Simulation summary

1. LiBa3Ru2O9(110) surface [Cmcm, #63]: r²SCAN (remark: may be polar) γ_surf 0.68 J/m2
2. NaTaO3(001) surface [C2/m, #12]: HSE06, as a correction to r2SCAN+rVV10 IP (HSE06) 6.72 eV, EA (HSE06, most stable surface) 1.44 eV
3. B2C18O4F12 [P2_1/c, #14]: r2SCAN+rVV10 atomic volume 10.9 A^3/atom; vs measured: volume = 11.63 Å³/atom (291 K, diffraction)
4. Hf2ZrO(010) surface [Cc, #9]: r2SCAN+rVV10 γ_surf 2.26 J/m2
5. orthorhombic LiInS2(100) surface: r2SCAN+rVV10 γ_surf 0.68 J/m2
6. CdMoTeO6 [P-421m]: r2SCAN+rVV10 atomic volume 13.8 A^3/atom; vs measured: volume = 14.05 Å³/atom (diffraction)
7. Ag3Sn2Te4 [C2/c], (100) surface: r2SCAN+rVV10 γ_surf 0.41 J/m2
8. Mn6Co6Ga3Ge [R-3m, #166]: r²SCAN enthalpy of formation -0.22 eV per atom